First-principles data

At the PBEsol level, a substitutional Br impurity at the B site (site 4 of 4) in β-B3Si (1/48 substitution) shows a theoretical largest spacing between adjacent energy levels near the Fermi level of 0.532 eV and a theoretical E_gap (HOMO-LUMO) of 0.532 eV. Measurements on undoped B3Si (Imma) find a band gap of 2.0 eV (diffuse reflectance).
According to B1WC, neutral antisite As on the Al sublattice (site 2 of 3) in Al6PAs5 (P-4m2) (48-atom supercell) has a theoretical largest spacing between adjacent energy levels near the Fermi level of 0.440 eV and a theoretical E_gap (HOMO-LUMO) of 0.440 eV.
According to r²SCAN50, a substitutional S impurity at the O site in spinel Mg2GeO4 (1/32 substitution) has a theoretical largest spacing between adjacent energy levels near the Fermi level of 7.450 eV and a theoretical E_gap (HOMO-LUMO) of 7.450 eV. As measured, Mg2GeO4 (spinel, Fd-3m) has an optical gap of 5.1 eV (film, spectroscopic ellipsometry).
At the HSE06 level, GaSc3N4 (C2/m) shows a theoretical largest spacing between adjacent energy levels near the Fermi level of 1.644 eV and a theoretical E_gap (HOMO-LUMO) of 1.644 eV.
At the HSE06 level, a substitutional P impurity at the S site (site 1 of 4) in Pb5Mg2S7 (C2/m) (1/21 substitution) shows a theoretical largest spacing between adjacent energy levels near the Fermi level of 0.362 eV and a theoretical E_gap (HOMO-LUMO) of 0.000 eV.
At the PBEsol+D3(BJ) level, a substitutional Si impurity at the Se site in skippenite (Bi2Se2Te) (1/14 substitution) shows a theoretical largest spacing between adjacent energy levels near the Fermi level of 0.232 eV and a theoretical E_gap (HOMO-LUMO) of 0.078 eV. When undoped Bi2Se2Te (alloy, R-3m) is measured, the band gap is 0.25 eV (ARPES at 10-80 K).
At the HSE06 level, RbNaMg2P2 (P4mm) shows a theoretical largest spacing between adjacent energy levels near the Fermi level of 1.914 eV and a theoretical E_gap (HOMO-LUMO) of 1.914 eV.
At the PBEsol level, a neutral Mg vacancy in ZnMgSiO4 (Pmc21) (28-atom supercell) shows a theoretical largest spacing between adjacent energy levels near the Fermi level of 3.657 eV and a theoretical E_gap (HOMO-LUMO) of 0.000 eV.
At the HSE06 level, a substitutional Si impurity at the P site in GaIn3PSb3 (P1) (1/4 substitution) shows a theoretical largest spacing between adjacent energy levels near the Fermi level of 0.435 eV and a theoretical E_gap (HOMO-LUMO) of 0.000 eV.
According to PBEsol, a substitutional Ni impurity at the Mn site in MnRb2F5 (P4/mmm) (1/4 substitution) (remark: doubtful: the moment doesn't fit the electron count, so bands are partly filled on this k-mesh) has a theoretical largest spacing between adjacent energy levels near the Fermi level of 0.519 eV and a theoretical E_gap (HOMO-LUMO) of 0.000 eV.
At the DD-r²SCANH level, Zr3GeO8 (Fmm2) shows a theoretical largest spacing between adjacent energy levels near the Fermi level of 6.344 eV and a theoretical E_gap (HOMO-LUMO) of 6.344 eV.
According to PBEsol, a substitutional In impurity at the Al site (next to 2 P and 2 Sb) in Al2Ga4P3Sb3 (Cm) (1/6 substitution) has a theoretical largest spacing between adjacent energy levels near the Fermi level of 0.429 eV and a theoretical E_gap (HOMO-LUMO) of 0.429 eV.
According to HSE06, Ni substituting for Ag in KNa2Ag3P2 (R-3m) (1 in 12) has a theoretical largest spacing between adjacent energy levels near the Fermi level of 1.064 eV, a theoretical E_gap (HOMO-LUMO) of 1.064 eV, a net magnetic moment of the simulation cell (spin only) of 1 μ_B and a largest atomic spin magnetic moment of 0.937 μ_B.
According to r²SCAN, Se substituting for Ni in wolframite-type NiMoO4 (P2/c) (1 in 4) (remark: not the ground state) has a theoretical largest spacing between adjacent energy levels near the Fermi level of 0.949 eV and a theoretical E_gap (HOMO-LUMO) of 0.084 eV. When undoped NiMoO4 (P2/c) is measured, the band gap is 1.7 eV (polycrystal, 295 K, optical reflectance edge).
At the WC level, a freestanding sheet of GeTe shows a theoretical largest spacing between adjacent energy levels near the Fermi level of 0.496 eV and a theoretical E_gap (HOMO-LUMO) of 0.496 eV.
At the HSE06 level, a substitutional Ce impurity at the Zr site in monoclinic ZrO2 (P21/c) (1/8 substitution) shows a theoretical largest spacing between adjacent energy levels near the Fermi level of 4.043 eV and a theoretical E_gap (HOMO-LUMO) of 4.043 eV. In experiments on undoped ZrO2 (monoclinic, P21/c), the band gap is 5.83 eV (direct).